NaLiZnS2 (P3m1) (+1.5% biaxial strain in the (0001) plane) was studied in HSE12, where its calculated direct gap Eg,dir equals 3.279 eV and its hole eff. mass (directional harmonic avg.) equals 0.763 mₑ. In experiments on unstrained NaLiZnS2 (alloy, P-3m1), the band gap is 3.41 eV (UV-Vis transmission).